Mo15S19 (P63/m): calculated and measured properties

Volume: calculated: r2SCAN 20.82 Å³/atom | expt.: 20.46 Å³/atom (diffraction)